Computed values

BiPd<sub>2</sub>Te (space group P-6m2)
functional: MACE-MPA-0 (machine-learned potential)
lowest zone-center optical phonon frequency (negative if imaginary): 64.47 cm⁻¹

Ge<sub>2</sub>SeTe (space group Pmn2<sub>1</sub>), -1.2% (010) biaxial strain
functional: LDA
remark: doubtful: the gap is so narrow that the bands may be inverted
hole effective mass (harmonic mean over directions): 0.183 m₀

Pt<sub>2</sub>Fe<sub>3</sub> (space group P6<sub>3</sub>/mmc)
functional: HSE06
remark: doubtful: it includes the strain energy of another functional's geometry
formation energy: 0.05 eV atom⁻¹

layered perovskite Ti<sub>2</sub>Ca<sub>3</sub>O<sub>7</sub>, at 5 GPa
functional: HSE06
computed direct band gap: 4.106 eV
experimental value: Ti2Ca3O7 (Cmc21) at ambient pressure: band gap = 3.94 eV (single crystal, 300 K, optical absorption)

SeBr<sub>3</sub> (space group Cm), at the lattice parameters of TeBr<sub>3</sub>
functional: GLLB-SC
remark: doubtful
CBM effective mass: 2.54 m₀

AlNiCo<sub>7</sub>Ta<sub>3</sub> (space group P3m1)
functional: r²SCAN
density: 11.41 g/cm^3
mean NN distance: 2.472 Å
unit-cell parameter a: 4.698 Å
cell length c: 7.928 Å
mean distance d<sub>avg</sub> of the 6 nearest atoms from the Ni site: 2.400 Å

Co3CuNi2 (space group P3m1)
functional: PBEsol
computed bandgap: 0.00 eV

Cd<sub>2</sub>MgSSe<sub>2</sub> (space group Cmc2<sub>1</sub>)
functional: PET-OMat-S (machine-learned potential)
average volume per atom: 27.5 A^3/atom

CrZnRbF<sub>6</sub> (space group P312)
functional: SCAN0
net magnetic moment μ: 0.33 μB/atom

hexagonal-diamond Ge (space group P63/mmc), +4.5% biaxial strain in the (11-20) plane
functional: MS-PBEl
average volume per atom: 24.9 A^3/atom
experimental value: unstrained Ge (Fd-3m): volume = 22.63 Å³/atom (298 K, diffraction)

PtPdB (space group Cm)
functional: HSE06
computed bandgap: 0.00 eV

Hg<sub>3</sub>BeS<sub>4</sub> (space group P-43m)
functional: PBEsol
remark: doubtful
static k value: 19.7

ZnAu (space group P2<sub>1</sub>/m)
functional: r²SCAN
average volume per atom: 15.7 A^3/atom
experimental value: ZnAu (Pm-3m): volume = 15.58 Å³/atom (diffraction)

MoW<sub>9</sub>Ta<sub>2</sub> (space group P-3m1), -1.6% (11-20) biaxial strain
functional: EAM (force field)
E(ε) − E(0): 13.77 meV atom⁻¹
mean in-plane stress σ<sub>∥</sub> (positive = tensile): -8.790 GPa

Ag<sub>4</sub>Ni<sub>5</sub> (space group I4/mmm)
functional: LAK
net magnetic moment μ: 0.35 μB/atom

Ga<sub>4</sub>PAsSb<sub>2</sub> (space group Amm2), at 1.5 GPa
functional: PBEsol
optical transition energy (median): 3.286 eV